La3O6Y (space group R-3, rhombohedral) was studied in LDA (remark: doubtful), where its reciprocal of the direction-averaged inverse hole effective mass equals 8.371 m0. Within PBE, HgK4P2 (space group R-3m, rhombohedral) (remark: doubtful) is found to have a relative permittivity ε_r (electronic contribution, averaged over directions) of 4.907 and a n_∞ (orientational average) of 2.215. Within PBE, O6PbSc2Ti (space group P4/mmm, tetragonal) is found to have a crystal density of 5.683 g/cm³, a mean nearest-neighbor separation of 2.148 Å, an a-axis lattice constant of 3.953 Å, a cell parameter along the c axis of 8.245 Å and a Ti-site bond length averaged over the 12 nearest neighbours of 2.617 Å. Within PBE, Hf2Si (space group R-3m, rhombohedral) is found to have a lowest zone-centre optic mode frequency (negative when imaginary) of 131.3 cm-1. Pt2Si2Th (space group P4/nmm, tetragonal) (ε_biax = -1% in the (001) plane) was studied in CHGNet 0.3.0 (machine-learned potential), where its total energy per atom referenced to zero strain equals 0.948 meV atom⁻¹ and its mean biaxial stress (tension positive) equals -0.801 GPa. Within MACE-MPA-0 (machine-learned potential), BiRh2 (space group Fm-3m, cubic) is found to have a Voigt–Reuss–Hill shear modulus of 20.92 GPa, a Young's modulus (Voigt–Reuss–Hill average) of 59.63 GPa, a C11 of 157.8 GPa, a C12 of 119.5 GPa, a C44 of 22.22 GPa and a Poisson's ratio from the Hill-averaged bulk and shear moduli of 0.425. Bi2ClLaO4 (space group P4/mmm, tetragonal) was studied in PBE, where its mean atomic volume equals 18.4 Å³/atom. GaB2N2As (space group P3m1) (at 2.5 GPa) was studied in PBEsol, where its DOS within ~0.2 eV of E_F equals 0.056 states/eV per atom. Within PBE, ordered Ge0.25Si0.75 (space group P-4m2, tetragonal) is found to have a Voigt–Reuss–Hill shear modulus of 60.19 GPa, a Young's modulus (Voigt–Reuss–Hill average) of 144.6 GPa, a C11 of 168.5 GPa, a C12 of 23.97 GPa and a C13 of 49.87 GPa. Within MACE-MPA-0+D3(BJ) (machine-learned potential), β-InSe (ε_biax = +1.5% in the (0001) plane) is found to have a lowest zone-centre optic mode frequency (negative when imaginary) of 16.98 cm-1. Within PBE, AlCuPt (space group Imma, orthorhombic) is found to have a DOS within ~0.2 eV of E_F of 0.359 states/eV per atom. Within PET-OMat-S (machine-learned potential), CuGaSi (space group F-43m) is found to have a mean atomic volume of 16.2 Å³/atom. ordered W0.5Mo0.5Se2 (space group P-6m2, hexagonal) (ε_biax = +3% in the (0001) plane) was studied in PBE+D3(BJ), where its total energy per atom referenced to zero strain equals 23.14 meV atom⁻¹ and its mean biaxial stress (tension positive) equals 6.133 GPa. ordered Sc0.6Ga0.4N (space group C2/m, monoclinic) was studied in PBE, where its crystal density equals 5.252 g/cm³, its mean nearest-neighbor separation equals 2.132 Å, its a-axis lattice constant equals 9.775 Å, its b equals 4.481 Å, its cell parameter along the c axis equals 6.857 Å and its β angle of the conventional unit cell equals 133.5 deg. nitratine (NaNO3) (space group R-3c) (+1% uniaxial strain along [11-20]) was studied in PBEsol, where its total energy per atom referenced to zero strain equals 0.087 meV atom⁻¹ and its axial stress under uniaxial loading (tensile positive) equals 0.395 GPa. Within GFN1-xTB (tight binding), Cl2Cu (space group Fm-3m, cubic) is found to have a mean atomic volume of 18.9 Å³/atom. As measured, Cl2Cu (C2/m) has a volume of 21.92 Å³/atom (diffraction). Bi4GeTe7 (space group P-3m1, trigonal) ((0001) biaxial strain, ε_∥ = +3%, ε_⊥ = 0) was studied in vdW-DF-cx, where its reciprocal of the direction-averaged inverse hole effective mass equals 0.112 m0, its total energy per atom referenced to zero strain equals 17.51 meV atom⁻¹ and its mean biaxial stress (tension positive) equals 2.527 GPa. ZrNbAg2 (space group Amm2) was studied in PBE, where its mean atomic volume equals 18.9 Å³/atom. ordered Ge0.5Si1.5C3 (space group R3m, rhombohedral) was studied in rev-vdW-DF2, where its mean atomic volume equals 10.2 Å³/atom. AlAuSe2 (space group P3m1, trigonal) was studied in PBE, where its mean atomic volume equals 26.3 Å³/atom. Within PBE+D3(BJ), P2Se3 (space group P21/c, monoclinic) is found to have a low-frequency dielectric constant of 12.4. Within PBE, LaS3Y (space group P3m1, trigonal) is found to have a mean atomic volume of 25.2 Å³/atom. Within LAK, ordered Sn0.5Si0.5O2 (space group P2, monoclinic) (-4.5% strain along [010], no Poisson relaxation) is found to have a conduction-band effective mass of 0.45 m0. Sr2HfSnO6 (space group I4/m) was studied in PBE (remark: doubtful), where its reciprocal of the direction-averaged inverse hole effective mass equals 2.330 m0.